Calculated properties

PET-OMat-S (machine-learned potential) run on TaWSi (P-62m) finished: volume = 15.5 Å³/atom
r²SCAN+rVV10 run on full-Heusler MnPd2Sn finished: volume = 16.1 Å³/atom; vs expt.: volume 16.25 Å³/atom (diffraction)
SevenNet-l3i5 (machine-learned potential) run on SrH2F4 (Fddd) finished: volume = 12.9 Å³/atom
SevenNet-0 (machine-learned potential) run on Ti2Pd3 (Cmcm) finished: volume = 15.7 Å³/atom; vs expt.: volume 15.33 Å³/atom (diffraction)
r2SCAN run on Na2Sb2Se3S (Pm) finished: volume = 25.1 Å³/atom
r2SCAN run on Na5H4F (C2/m) finished: volume = 13.4 Å³/atom
PBEsol run on Bi2Si2O7 (C2/m) finished: volume = 13.9 Å³/atom
PBEsol run on Hg2SiGeS2 (Pc) finished: volume = 21.5 Å³/atom